As measured, unstrained SrFeO3 (Pm-3m) has a saturation moment per atom of 0.7 μB (in a saturating field, 4 K, pulsed-field magnetization along [111]). perovskite SrFeO3 (biaxial ε∥ = +2%, (111) plane) was studied in optPBE-vdW, where its net spin moment equals 0.69 Bohr magnetons per atom. MoFe7 (P-6m2) was studied in vdW-DF-C09, where its net spin moment equals 0.00 Bohr magnetons per atom. scheelite GdNbO4 (biaxial ε∥ = +1.2%, (001) plane) was studied in HSE06 hybrid DFT, where its net spin moment equals 1.17 Bohr magnetons per atom. Within SOGGA11, AgCoI4 (C2) is found to have a net spin moment of 0.00 Bohr magnetons per atom. Within DFT-LDA, Ca4FeNi2C5 (C2/m) (biaxial ε∥ = +3%, (001) plane) (remark: not the ground state) is found to have a net spin moment of 0.16 Bohr magnetons per atom. SrIrRhO6 (P-31c) was studied in r2SCAN meta-GGA, where its net spin moment equals 0.22 Bohr magnetons per atom. Sr2UMnO6 (Fm-3m) was studied in r2SCAN meta-GGA, where its net spin moment equals 0.50 Bohr magnetons per atom. ScFe6Ge4 (R-3m) (parallel spin configuration) was studied in DFT (PBEsol), where its net spin moment equals 0.90 Bohr magnetons per atom. Ba2FeTaO6 (P4/mmm) (biaxial ε∥ = -1.6%, (001) plane) was studied in DFT (PBEsol) (remark: not the ground state), where its net spin moment equals 0.38 Bohr magnetons per atom. Within DFT (PBEsol), Co4Pd5In (P4/mmm) is found to have a net spin moment of 0.89 Bohr magnetons per atom. Within OFR2, Co3PtNi4 (P4/mmm) is found to have a net spin moment of 1.02 Bohr magnetons per atom. Within DFT (PBEsol), Y5Mn3Sb8 (R-3m) is found to have a net spin moment of 0.69 Bohr magnetons per atom. Within DFT (PBEsol), corundum-type V2O3 (R-3c) (at 6 GPa) is found to have a net spin moment of 0.43 Bohr magnetons per atom. Sc5Co4In (P4/mmm) was studied in r2SCAN meta-GGA (remark: doubtful), where its net spin moment equals 0.16 Bohr magnetons per atom. NbW2Mo3Co7 (R3m) was studied in mBEEF, where its net spin moment equals 0.75 Bohr magnetons per atom. MnAl (Pm-3m) was studied in MS1, where its net spin moment equals 1.56 Bohr magnetons per atom. CrPt4CoP (P4/mmm) was studied in r2SCAN meta-GGA, where its net spin moment equals 0.75 Bohr magnetons per atom. CuCl2 (P21/c) was studied in LDA (VWN), where its net spin moment equals 0.00 Bohr magnetons per atom. In the lab, Mn2CoIn (F-43m) shows a saturation moment per atom of 0.475 μB (polycrystal, 5 K, SQUID). Within GAM, Mn2CoIn (F-43m) is found to have a net spin moment of 0.14 Bohr magnetons per atom. Pt5PdCo6 (Immm) (biaxial ε∥ = +2.4%, (001) plane) was studied in r2SCAN meta-GGA, where its net spin moment equals 1.23 Bohr magnetons per atom. RbCrSe2 (R-3m) (AFM ↑↑↓↓) was studied in DFT (PBEsol), where its net spin moment equals 0.00 Bohr magnetons per atom. MnAg5Al (P4/mmm) was studied in DFT (PBEsol), where its net spin moment equals 0.00 Bohr magnetons per atom. Fe3CuN (Pm-3m) was studied in r2SCAN meta-GGA, where its net spin moment equals 1.60 Bohr magnetons per atom. Within DFT (PBEsol), CePt2Zn3 (P6/mmm) (biaxial ε∥ = -1%, (0001) plane) (remark: doubtful) is found to have a net spin moment of 0.08 Bohr magnetons per atom. Mn2Co3Sn (P-3m1) was studied in DFT (PBEsol), where its net spin moment equals 1.50 Bohr magnetons per atom. Within DFT (PBEsol), Ta2FeCo2 (Immm) is found to have a net spin moment of 0.36 Bohr magnetons per atom. Y2Co5P2 (P4/mmm) (+3% biaxial (001) strain at constant perpendicular cell length) was studied in HSE06 hybrid DFT, where its net spin moment equals 0.66 Bohr magnetons per atom. Within DFT-LDA, Gd3Pt2AuIn3 (P-62m) is found to have a net spin moment of 2.35 Bohr magnetons per atom. Within r2SCAN meta-GGA, wolframite-type MnMoO4 (at the lattice parameters of MgMoO4) is found to have a net spin moment of 0.83 Bohr magnetons per atom. Within r2SCAN meta-GGA, Mn3Ag2 (I4/mmm) is found to have a net spin moment of 2.35 Bohr magnetons per atom. Within vdW-DF2, Nb6Co7 μ phase is found to have a net spin moment of 0.08 Bohr magnetons per atom. Within HSE06 hybrid DFT, Cr3Ge (Fm-3m) (+1% biaxial strain in the (111) plane) is found to have a net spin moment of 0.50 Bohr magnetons per atom.